Computed values

Cd2 K1 Mg2 P3 (No. 166) / PBEsol+D3(BJ) / formation energy: -0.42 eV/atom
CaYRh4 (F-43m) / TM / formation energy: -0.52 eV/atom
Ag1 Se2 Y1 (No. 10) / hybrid DFT (HSE06) (remark: doubtful: it includes the strain energy of another functional's geometry) / formation energy: -1.44 eV/atom
In6 S1 Se2 Te3 (No. 1) / PBEsol+D3 (remark: doubtful: it includes the strain energy of another functional's geometry) / formation energy: -0.42 eV/atom
Al3 Rh1 Ti2 (No. 156) / DFT (r2SCAN) / formation energy: -0.34 eV/atom
Ag1 Cu2 Zn4 (No. 139) / hybrid DFT (HSE06) (remark: doubtful: it includes the strain energy of another functional's geometry) / formation energy: -0.01 eV/atom
Co2 In1 Ti1 (No. 225) / RPA@PBEsol (remark: doubtful: it includes the strain energy of another functional's geometry) / formation energy: -0.25 eV/atom
Ba1 Cu1 Ge1 (No. 194) / DFT-PBEsol / formation energy: -0.37 eV/atom
LiNO3 (R32) / SevenNet-0 (machine-learned potential) / formation energy: -0.99 eV/atom; vs measured: LiNO3 (R-3c): formation enthalpy -482 kJ/mol (298 K)
ordered Cd0.5Zn0.5S0.75Se0.25 (No. 35) / r²SCAN+D3(BJ) (remark: doubtful: it includes the strain energy of another functional's geometry) / formation energy: -0.88 eV/atom
Sn4O2F2IBr (Cmm2) / SevenNet-l3i5+D3(BJ) (machine-learned potential) / formation energy: -1.54 eV/atom
FeAsO4 (I41md) / DFT (r2SCAN) (remark: doubtful: the cell isn't fully relaxed) / formation energy: -1.32 eV/atom; vs measured: FeAsO4 (P21/c): formation enthalpy -899 kJ/mol (298.15 K, calorimetry)
Nb1 O5 V1 (No. 129) / DFT-PBEsol / formation energy: -2.54 eV/atom
As1 B1 N4 Si1 (No. 146) / r²SCAN+rVV10 (remark: doubtful: it includes the strain energy of another functional's geometry) / formation energy: -0.59 eV/atom
As3 Ir4 Sb1 Te4 (No. 8) / hybrid DFT (HSE06) / formation energy: -0.59 eV/atom
InGa5As6 (R3) / PET-MAD-S 1.6 (machine-learned potential) / formation energy: -0.41 eV/atom